r2SCAN+rVV10 predicts that orthorhombic VBiO3 (Pnma) has a magnetic moment per atom of 0.40 μB per atom. PBEsol gives monoclinic Cu4GaFe3S8 (C2) (remark: not the ground state; doubtful: it relaxed to a cell whose proportions differ from the given one's by over 8%) a magnetic moment per atom of 0.65 μB per atom. HSE06 predicts that orthorhombic MgZn2NiO4 (Cmmm) has a magnetic moment per atom of 0.25 μB per atom. PBEsol gives hexagonal TiCu2(10-10) surface (P63/mmc) (4.2 Å slab) a magnetic moment per atom of 0.27 μB per atom. PBEsol gives tetragonal PuRu2Si2 (I4/mmm) a magnetic moment per atom of 1.01 μB per atom. r²SCAN gives a (110) film of Y2RuCo (about 7 Å thick, with Pt for the outermost Co) a magnetic moment per atom of 0.20 μB per atom. HSE06 predicts that FrRuF6 (R-3m) has a magnetic moment per atom of 0.38 μB per atom. HSE06 gives a (10-10) film of GdLa2O3 (about 9 Å thick (on the ordered crystal's own axes)) a magnetic moment per atom of 1.21 μB per atom. HISS gives trigonal BaMnP2Se8(10-10) surface (P-3) (5.3 Å slab) (remark: doubtful) a magnetic moment per atom of 0.42 μB per atom. PBEsol+SOC predicts that tetragonal americium(III) oxychloride (AmOCl) (P4/nmm) has a magnetic moment per atom of 1.88 μB per atom. LDA gives a (001)-oriented slab of Y2Sb (roughly 8 Å in thickness, outermost Y sites occupied by Er) a magnetic moment per atom of 0.84 μB per atom. PBEsol predicts that Fe3Co2Ni3B4 (Cm) has a magnetic moment per atom of 0.63 μB per atom. HSE06+D3(BJ) gives a 2D sheet of monoclinic Hf2VSnSe8 (P2/m) (1L) (remark: not the ground state) a magnetic moment per atom of 0.08 μB per atom. r2SCAN+rVV10 gives monoclinic RuRhCo3 (Cm) a magnetic moment per atom of 1.58 μB per atom. optB88-vdW gives cubic plutonium antimonide (PuSb) (Fm-3m) a magnetic moment per atom of 2.50 μB per atom. Measurements on it find a net moment of 0.335 μB/atom (by magnetisation measurements). r²SCAN predicts that monoclinic Sr2UCu2S5(010) surface (C2/m) (3.9 Å slab) has a magnetic moment per atom of 0.20 μB per atom.